Calculated properties

Compound, Symmetry, Functional, Magnetic moment [Bohr magnetons per atom], measured
BaPtCl5, C2/c, r2SCAN+rVV10, 0.00, -
CrTi2O5, P-1, r2SCAN+U, 0.00, -
CoB4O7, Cmcm, r2SCAN+U, 0.00, -
Ba2Mn2As2O, C2/m, r²SCAN, 0.00, -
Heusler Co2MnSi, -, r²SCAN, 1.25, "saturation moment per atom = 1.242 μB (L2_1 Heusler, 5 K, SQUID magnetometry)"